DFT results

Compound & Symmetry & System & experiment & Functional & Result \\
\hline
KNbSe2 & P6_3/mmc, No. 194 & - & - & DD-r2SCANH with spin-orbit coupling & theoretical band gap 1.25 eV \\
BiBeHBO4(OH) & Cc, No. 9 & - & - & r2SCAN+rVV10 & magnetic moment 0.00 μB per atom \\
Hg3PoBr4 & P1 & - & - & r2SCAN+rVV10 & magnetic moment 0.00 μB per atom \\
K4Li3Be3(BF4)F12 & P-43n, No. 218 & - & - & r2SCAN+rVV10 & magnetic moment 0.00 μB per atom \\
YBi2O3Cl3 & P2_1/m, No. 11 & - & - & r2SCAN+D4 & static dielectric constant 23.5 \\
MgZnGe2As4 & I-4, No. 82 & - & - & r2SCAN+rVV10 & volume 23.4 Å³ per atom \\
LiCaAs & Pnma, No. 62 & - & - & hybrid DFT (HSE06) & theoretical band gap 1.84 eV \\
Ba2AgTeO6 & I4/m, No. 87 & - & - & DFT (r2SCAN) & formation energy -1.88 eV per atom \\
CsP4N7 & Pnma, No. 62 & - & - & r2SCAN+rVV10 & volume 12.2 Å³ per atom \\
LiHCl2 & Pmn2_1, No. 31 & - & - & DFT (r2SCAN) & volume 16.9 Å³ per atom \\
Ba2MoO5 & P4mm, No. 99 & - & - & DFT (r2SCAN) & density 5.27 g/cm³; cohesive energy 5.72 eV/atom \\
AuTi5N4 & R-3m, No. 166 & - & - & DFT (r2SCAN) & volume 11.0 Å³ per atom \\
RbNbS2 & R3m & - & - & DFT (r2SCAN) & density 4.75 g/cm³; energy above competing phases 57 meV/atom; cohesive energy 4.61 eV/atom \\
LaNiHg2 & Cmcm, No. 63 & - & - & DFT (r2SCAN) & density 11.55 g/cm³; energy above competing phases 31 meV/atom; cohesive energy 2.80 eV/atom; states at Fermi level 0.44 per eV per atom \\
LiBiTi2O6 & R3, No. 146 & - & - & G0W0 from r2SCAN (with r2SCAN's spin-orbit coupling added) & theoretical least direct gap by G0W0 with spin-orbit coupling 4.01 eV; theoretical excess of the least direct gap over the band gap by G0W0 with spin-orbit coupling 0.05 eV \\
Cs2NaAsO4 & P2_1/m, No. 11 & temperature: 300 & - & Boltzmann equation in PET-MAD, on a structure that the potential relaxed and DFT didn't & share of the lattice thermal conductivity that is tunnelling between modes at 300 K by the Boltzmann equation in a learned potential 23 %; share of the heat-carrying phonons' scattering that is by four-phonon collisions at 300 K by the Boltzmann equation in a learned potential 16 %; free path beyond which half of the heat is carried at 300 K by the Boltzmann equation in a learned potential 6.4 nm \\
GeNCl & Pca2_1, No. 29 & - & - & r2SCAN+D4 & density 3.43 g/cm³; energy above competing phases -6 meV/atom \\
NaReO4 & I41/a & - & - & r2SCAN+rVV10 & lowest optical vibration 82 cm⁻¹; highest vibration at Γ, with the longitudinal shift 992 cm⁻¹; frequency of Na with the other atoms held 159 cm⁻¹ \\
CsYTe2 & R-3m, No. 166 & - & - & r2SCAN+rVV10 & electron effective mass 0.57 electron masses \\
PbF2 & P-62c, No. 190 & - & PbF2 (Fm-3m): band gap = 5.84 eV (298 K, reflectance) & hybrid DFT (HSE06) & theoretical least direct gap 5.23 eV \\
Nb2B2C & R-3m, No. 166 & - & - & r2SCAN+rVV10 & magnetic moment 0.00 μB per atom \\
Rb2Li6Pd & Fm-3m & - & - & DFT (r2SCAN) & magnetic moment 0.04 μB per atom \\
NaSnBr3 & R3c, No. 161 & - & - & r2SCAN+rVV10 & largest coupling of a shear thickness vibration 48.2 % \\
Ca4Ni3C5 & C2/m, No. 12 & - & - & r2SCAN+rVV10 & density 3.57 g/cm³; cohesive energy 5.44 eV/atom; states at Fermi level 0.20 per eV per atom \\
Cs4TeS5 & Cm, No. 8 & - & - & r2SCAN+rVV10 & magnetic moment 0.00 μB per atom \\
Ni3MnO4 & Pm-3m & - & - & r2SCAN+U & magnetic moment 0.00 μB per atom \\
Li2Sb & P-62m, No. 189 & - & - & r2SCAN, from the optical spectrum & plasma energy of the free electrons 5.01 eV \\
BaEu2SiO5 & I4/mcm & - & - & r2SCAN, at 300 K with vibrations & volume at 300 K with vibrations by r2SCAN 14.90 Å³ per atom \\
ZnP2S3 & P-1, No. 2 & - & - & hybrid DFT (HSE06) & theoretical least direct gap 1.59 eV \\
ThHgSbP & P3m1, No. 156 & - & - & DD-r2SCANH with spin-orbit coupling & theoretical band gap 0.76 eV \\
Pd3P2S8 & P-3m1, No. 164 & - & optical gap = 2.2 eV (trigonal, approximate) & hybrid DFT (HSE06) & theoretical band gap 2.65 eV \\
TlAlO2 & R32 & - & - & a calculation of effective masses (r2SCAN on HSE06's structure, without spin-orbit coupling) & hole mass in the lightest direction 1.08 mₑ; hole mass in the heaviest direction 1.65 mₑ; holes' distance to the next band at their edge 0.94 eV; electrons' least distance to the next band, among the states near their edge 1.27 eV; holes' least distance to the next band, among the states near their edge 0.78 eV \\